3R-MoSe₂, -3% strain applied along the [112̄0] axis | r2SCAN+D3(BJ) | calculated smallest direct gap 1.662 eV; vs observed: unstrained MoSe2 (P63/mmc): smallest direct gap = 1.54 eV (spectroscopic ellipsometry)
MgHg₂ZnS₄ [R3m] | HISS+SOC | calculated smallest direct gap 1.971 eV
AgGaGeSeS₃ [P1], using the NaGaGeSeS₃ cell parameters | HSE06 | calculated smallest direct gap 2.680 eV
BaCaSe2 [P63/mmc], on the lattice of BaCaS2 | HSE06 | calculated smallest direct gap 3.208 eV
AgHgPTe₄ [Pc] | vdW-DF3-opt2 | calculated smallest direct gap 0.397 eV
MgCdHg₄Te₆ [P3m1] | HSE06 | calculated smallest direct gap 0.415 eV
RhAsSe [P2₁3], under 20 GPa | TASK | calculated smallest direct gap 1.861 eV
NaLi₄NBr₂ [R3̄m] | r2SCAN+D4 | calculated smallest direct gap 2.055 eV
LiScC [F4̄3m], +2% strain applied along the [111] axis | PBEsol | calculated smallest direct gap 0.883 eV
SrO [P6₃/mmc], initial structure: wurtzite | HSE06 | calculated smallest direct gap 3.931 eV; vs observed: SrO (NaCl type, Fm-3m): smallest direct gap = 5.79 eV (single crystal, 2 K, direct gap at X point)
Pb5SnTe6 [C2/m] | rev-vdW-DF2 | calculated smallest direct gap 0.619 eV
CdZnS₂ [P4̄m2], under 1.5 GPa | rVV10+U | calculated smallest direct gap 1.338 eV
Pb₂SnSe₂Te [P3̄m1] | HISS | calculated smallest direct gap 0.622 eV
In4PAs2Sb [I-42m] | r2SCAN+SOC (remark: doubtful: the gap is so narrow that the bands may be crossed or inverted) | calculated smallest direct gap 0.098 eV
BiGaS₃ [P2₁/m] | LDA | calculated smallest direct gap 1.523 eV
Na₂InAlSeS₃ [P1] | TASK | calculated smallest direct gap 4.251 eV